Na2TiSi4O11·2H2O (P21/c): calculated and measured properties

Volume
- calculated, r2SCAN: 11.09 Å³/atom
- expt.: 11.09 Å³/atom (diffraction)